Calculations on Cd₃Se₂Te (space group Cmc2₁) (-1% (010) biaxial strain) with DFT (PBEsol) yield a calculated band gap E_g of 0.2 eV.
Calculations on CaF2 (space group Fm-3m) (-1% biaxial strain in the (001) plane) with DFT (PBE) yield a calculated band gap E_g of 7.2 eV. As measured, unstrained CaF2 (Fm-3m) has a band gap of 11.8 eV (indirect).
Calculations on LaBiFe₂O₆ (space group R3) (+1.6% biaxial (0001) strain at constant perpendicular cell length) with hybrid DFT (HSE06) yield a calculated band gap E_g of 2.6 eV. In the lab, unstrained LaBiFe2O6 (orthorhombic perovskite, Pnma) shows a band gap of 2.17 eV (ceramic, UV-Vis-NIR diffuse reflectance).
Calculations on TiRuIrAl (space group P4mm) with DFT (PBEsol) yield a calculated band gap E_g of 0.0 eV.
Calculations on titanium orthosilicate (space group F4̄3m) with PBEsol0 yield a calculated band gap E_g of 6.5 eV.
Calculations on ScGe2SbTe5 (space group P3m1) with hybrid DFT (HSE06) yield a calculated band gap E_g of 0.6 eV.
With LAK, we obtain for Hf₂ZrSiS₈ (space group Pmm2) (at 4.5 GPa) a calculated band gap E_g of 0.8 eV.
Calculations on L10 PdFe (space group P4/mmm) (spins ferromagnetic) with revPBE yield a calculated band gap E_g of 0.0 eV.
Calculations on Ga2AsN (space group Cm) with PBE0@PBE yield a calculated band gap E_g of 1.8 eV.
Calculations on LiBiHf2O6 (space group C2/m) (-1.6% biaxial strain in the (001) plane) with HSE06@PBE yield a calculated band gap E_g of 4.2 eV.
With DFT (LDA), we obtain for Li₇Cu₂N₃ (space group R3̄m) a calculated band gap E_g of 0.0 eV.
With DFT (PBE), we obtain for In4AlN2Sb3 (space group R3m) a calculated band gap E_g of 0.0 eV.
Calculations on Al8P2As3Sb3 (space group P3m1) (-1.2% uniaxial strain along [0001]) with HSE06@PBE yield a calculated band gap E_g of 0.8 eV.
With HSE03, we obtain for Gd₂RuMnO₆ (space group Fm3̄m) a calculated band gap E_g of 0.0 eV.
With PBE+D3, we obtain for BaSnO₂S (space group P4/mmm) (at 2 GPa) a calculated band gap E_g of 0.0 eV.
Calculations on a 2D form of W₂S₃Se with PBE0@PBE yield a calculated band gap E_g of 3.0 eV.